Calculated properties

Task: estimate the PET-OMat-S (machine-learned potential) result for MgScIr2Ga2 (space group P-3m1).
Answer: volume 16.0 Å³/atom

Q: What does BEEF-vdW give for In6BiSb2Se3 (space group C2/m)?
A: The volume is 28.9 Å³/atom.

Q: What does PET-OMat-S (machine-learned potential) give for MgCd3S2Te2 (space group Cm)?
A: The volume is 30.0 Å³/atom.

Q: What does r2SCAN give for CaZn3Ta4N4O8 (space group P-42m)?
A: The volume is 11.6 Å³/atom.

Task: estimate the SevenNet-0+D3(BJ) (machine-learned potential) result for BaBi2O6 (space group P-31m).
Answer: volume 17.6 Å³/atom

Task: estimate the r2SCAN result for Cs2SnZn2Te4 (space group C2/m).
Answer: volume 36.4 Å³/atom

Task: estimate the r2SCAN result for Pt4Se3S (space group Pm-3m).
Answer: volume 17.6 Å³/atom

Q: What does PBEsol give for TaNb2W3Al2 (space group C2)?
A: The volume is 16.1 Å³/atom.

Task: estimate the PBEsol result for A15 Mo3Sn (space group Pm-3n).
Answer: volume 16.2 Å³/atom

Q: What does HSE06+D3(BJ) give for ordered InSe1.25S0.75 (space group Cm)?
A: The volume is 23.6 Å³/atom.

Q: What does r2SCAN give for MgCdS2 (space group R3m)?
A: The volume is 24.0 Å³/atom.

Task: estimate the HSE06 result for Zr5NbC5 (space group C2/m).
Answer: volume 13.6 Å³/atom

Task: estimate the r2SCAN+rVV10 result for Y4RhNi (space group C2/c).
Answer: volume 24.6 Å³/atom

Task: estimate the MEAM (force field) result for L12 TiCo3 (space group Pm-3m).
Answer: volume 11.7 Å³/atom
As measured, it has a volume of 11.80 Å³/atom (diffraction).

Q: What does r2SCAN+D3(BJ) give for MgCdSSe (space group Pmn21)?
A: The volume is 25.2 Å³/atom.

Task: estimate the PBEsol result for In6Ga2As4SbP3 (space group Fmm2).
Answer: volume 26.4 Å³/atom